Compound & Symmetry & measured & Method & V/N [Å3/atom] \\
\hline
silver(III) oxide & Fdd2 & volume = 12.36 Å³/atom (diffraction) & MACE-MPA-0+D3(BJ) (machine-learned potential) & 12.8 \\
Cu3Au-type PdAu3 & - & - & r2SCAN & 16.8 \\
rock-salt zirconium carbide & Fm-3m & volume = 12.98 Å³/atom (298 K, diffraction) & PBEsol & 12.7 \\
Mn4Fe8CoNi3 & I4mm & - & MEAM (force field) & 11.7 \\
ordered In0.4Ga0.4Al0.2P0.2As0.8 & Cm & - & PET-OMat-S (machine-learned potential) & 25.3 \\
Cs3Rb3Au2Ge8 & Pmm2 & - & PBEsol & 33.8 \\
Lu2S3 & R-3c & - & PBEsol & 23.1 \\
ordered Sn0.5Ge0.5 & I-4m2 & - & PET-OMAD-S (machine-learned potential) & 28.5 \\